r²SCAN+D4 gives 1T-iridium ditelluride(0001) surface a workfunction of 5.10 eV. Experiment gives IrTe2 (P-3m1) a work function of 5.3 eV (single crystal, (001) face, 298 K, photoemission secondary-electron edge).
r2SCAN meta-GGA predicts that platinum monoboride(0001) surface [No. 166] has a workfunction of 4.67 eV.
r2SCAN meta-GGA gives Dy<sub>2</sub>PtAl<sub>4</sub>Si<sub>2</sub>(114) surface [No. 139] a workfunction of 4.32 eV.
r2SCAN meta-GGA predicts that the (12-31) surface of Zr4Ti3 [P63/m] has a workfunction of 3.82 eV.